First-principles data

When PbVO3Cl (Pnma) is measured, the band gap is 2.25 eV (powder, diffuse reflectance).
Q: What does r²SCANh give for PbVO3Cl in Pnma (geometry from r2SCAN plus rVV10 nonlocal correlation)?
A: The calculated Eg^dir is 3.12 eV.

Q: What does r2SCAN give for CeRhAs in Pnma?
A: The spin magnetic moment of Ce is 0.00 Bohr magnetons.

Measurements on Sc3In (P63/mmc) find an ordered moment of 0.051 μB (for Sc, magnetisation).
Task: estimate the rVV10 result for D019 Sc3In.
Answer: spin magnetic moment of Sc 0.31 Bohr magnetons

Task: estimate the r²SCAN+D3 result for Tl2Cd2(SO4)3 in P213 (remark: D3 may have made this false).
Answer: formation enthalpy -1.5 eV per atom